formula	symmetry	case	functional	remark	result	measured
In-Bi compound In7Bi	P-6m2	Pb_In defect (site 3 of 3), 4.76% Pb	DFT-PBEsol	doubtful: differences from other cells or methods may come from unequal k-meshes, smearings or other settings	lattice constant a 6.772 Å; lattice constant c 5.392 Å; mean distance from the doped site to its 12 nearest neighbours 3.377 Å; change in volume per atom 0.889 %	-
SnO2	P3121	(0001) surface, 6.3 Å film	PBE+D3(BJ)	-	ionization potential 7.68 eV	SnO2 (rutile, P42/mnm): ionisation energy = 8.5 eV